Computed values

K3CuZn2As3 (P-62m, hexagonal)
functional: r2SCAN
V/N: 25.9 Å³/atom

beta-BaCu2S2
functional: PBE
V/N: 19.4 Å³/atom
observed: BaCu2S2 (Pnma): volume 19.67 Å³/atom (diffraction)

Na5Fe6Ge2As4 (Cm, monoclinic)
functional: r2SCAN
V/N: 19.8 Å³/atom

CrO3 (Ama2, orthorhombic)
functional: HSE06
V/N: 17.9 Å³/atom